Compound  Space group  Case  Theory  Remark  Result  lab value
As₂NiY₂  P6₃/mmc  (112̄0) surface plane, t_film = 8.1 Å  HSE03  -  ionization energy 3.89 eV  -
IrIn2O6  Pnnm  (001) surface, 8.7 Å film  optB88-vdW  -  electronic DOS in a window of about ±0.2 eV centered on the Fermi energy 0.517 states/eV per atom  -
IrO₈RuSr₄  Cmmm  -  MACE-MPA-0 (machine-learned potential)  doubtful: the cell and its end members may not have kept one structure  ΔE_mix vs. I4/mmm Sr₂RuO₄ and I4/mmm Sr₂IrO₄ -1.041 meV/atom  -
tetragonal double perovskite O₆Sr₂WZn  -  -  PBEsol  -  V/N 12.3 Å3/atom  O6Sr2WZn (Fm-3m): volume = 12.59 Å³/atom (diffraction)
In₈Sn  I4/mmm  (001) surface plane, t_film = 5.0 Å  r²SCAN  -  average nearest-neighbor distance 3.185 Å; vertical distance between the film's topmost and bottommost nuclei 2.522 Å; minimum atomic pair distance r_min 3.162 Å  -
Ti6CO2  Pnnm  -  MACE-MPA-0 (machine-learned potential)  -  bulk modulus B0 206 GPa  -
YHBrI  R3m  sheet, 3 layers  PET-OMat-S+D3(BJ) (machine-learned potential)  -  cleavage energy 0.28 J/m2  -
Cd₂SSeTe₆Zn₆  Cm  -  MACE-MPA-0+D3(BJ) (machine-learned potential)  -  formation enthalpy -0.45 eV/atom  -
ordered Sc₀.₄In₀.₆N  R3m  (112̄0) surface plane, t_film = 7.0 Å  r²SCAN+D3(BJ)-ATM+SOC  -  ionization energy 4.63 eV  -
In₄Sn  P4/nbm  (001) surface plane, t_film = 13.1 Å  r²SCAN  -  electron work function 4.01 eV  -
CuGe₂La₂Pd  P6̄m2  (112̄0) surface plane, t_film = 8.6 Å  r²SCAN+SOC  -  electron work function 3.80 eV  -
Cl₅Cs₂Ni  I4mm  -  r²SCAN+rVV10  -  calculated widest gap in the density of states around EF 0.795 eV; calculated HOMO-LUMO energy gap ΔEHL 0.795 eV  -
K₂PRb  Fm3̄m  (110) surface plane, t_film = 11.2 Å  HISS  -  ionization energy 2.56 eV  -
GeSr₄Zn₃  Pmm2  neutral Zn vacancy defect (VZn) (site 1 of 3), cell size N_atoms = 32  HSE06  -  electronic DOS in a window of about ±0.4 eV centered on the Fermi energy 0.576 states/eV per atom  -
BaMnP₂S₈  P3̄  (112̄0) surface plane, t_film = 8.7 Å  HSEsol  doubtful  magnetic moment per atom 0.25 μB/atom  -
CoTa₂  I4/mcm  -  SOGGA11  -  V/N 16.0 Å3/atom  volume = 15.49 Å³/atom (diffraction)